Formula  Space group  Functional  Remark  Result  expt.
Ba3SbBO3  P63/mmc, hexagonal  HSE06 hybrid DFT  -  calculated lowest direct bandgap 2.44 eV  -
Ca4Se3Cl2  R-3m, rhombohedral  HSE06 hybrid DFT  -  calculated lowest direct bandgap 4.36 eV  -
RbAg2I3  Cmcm, orthorhombic  HSE06 hybrid DFT  -  calculated lowest direct bandgap 3.19 eV; calculated band gap with SOC 2.95 eV  -
cubic scandium fluoride  -  HSE06 hybrid DFT  -  calculated lowest direct bandgap 9.31 eV  -
RbCuTe  P4/nmm, tetragonal  HSE06 hybrid DFT  -  calculated lowest direct bandgap 1.58 eV; calculated band gap with SOC 1.33 eV  -
LaI4  P-1, triclinic  HSE06 hybrid DFT  -  calculated lowest direct bandgap 2.20 eV  -
MgInGaO4  Imma, orthorhombic  HSE06 hybrid DFT  -  calculated lowest direct bandgap 3.68 eV  -
Li6MgI8  Fm-3m  HSE06 hybrid DFT  -  calculated lowest direct bandgap 4.49 eV  -
InGa2AlO6  P-1, triclinic  r2SCAN meta-GGA  -  calculated lowest direct bandgap 3.03 eV  -
cubic tin telluride  -  HSE06 hybrid DFT  -  calculated lowest direct bandgap 0.20 eV; calculated band gap with SOC 0.00 eV  band gap = 0.3 eV (NaCl type), band gap = 0.18 eV (NaCl type, at L)
cubic double perovskite BYNO  -  HSE06 hybrid DFT  -  calculated lowest direct bandgap 4.50 eV; calculated band gap with SOC 4.48 eV  band gap = 3.8 eV (powder, diffuse reflectance)
KBe4P3  P4/mmm  LAK  -  calculated lowest direct bandgap 1.37 eV  -
AgMg2GaTe4  I-4, tetragonal  HSE06 hybrid DFT  -  calculated lowest direct bandgap 1.97 eV  -
tetragonal SrC2  I4/mmm  HSE06 hybrid DFT  -  calculated lowest direct bandgap 3.80 eV  -
C-type gadolinium oxide  -  HSE06 hybrid DFT  -  calculated lowest direct bandgap 5.18 eV  Gd2O3 (C2/m): optical gap = 5.1 eV (roughly, at an unstated temperature, by electron energy-loss spectroscopy, on a thinned polycrystal)
chalcopyrite MgSnAs2  I-42d  HSE06 hybrid DFT  -  calculated lowest direct bandgap 1.30 eV; calculated band gap with SOC 1.22 eV  -
InGeSe3  R-3, rhombohedral  HSE06 hybrid DFT  -  calculated lowest direct bandgap 1.82 eV; calculated band gap with SOC 1.40 eV  -
Mn2FeSbO6  P21/c, monoclinic  HSE06 hybrid DFT  -  calculated lowest direct bandgap 2.26 eV  -
melilite-type strontium magnesium disilicate  -  HSE06 hybrid DFT  -  calculated lowest direct bandgap 6.62 eV  -
La3Cu3Bi4  I-43d, cubic  HSEsol  -  calculated lowest direct bandgap 0.59 eV; calculated band gap with SOC 0.25 eV; volumetric mass density 9.71 g/cm3; ΔE vs. competing phases -37 meV atom⁻¹  -
alpha-rubidium azide  -  HSE06 hybrid DFT  -  calculated lowest direct bandgap 5.54 eV  -
CuNbO3  C2/m, monoclinic  r2SCANh  -  calculated lowest direct bandgap 2.04 eV; volumetric mass density 4.96 g/cm3  smallest direct gap = 2.09 eV (powder, diffuse reflectance)
LiCuF2  R-3m, rhombohedral  HSE06 hybrid DFT  -  calculated lowest direct bandgap 4.66 eV  -
SrPr2Si2S8  Cc, monoclinic  HSE06 hybrid DFT  4f levels left out  calculated lowest direct bandgap 3.73 eV; calculated band gap with SOC 3.69 eV  -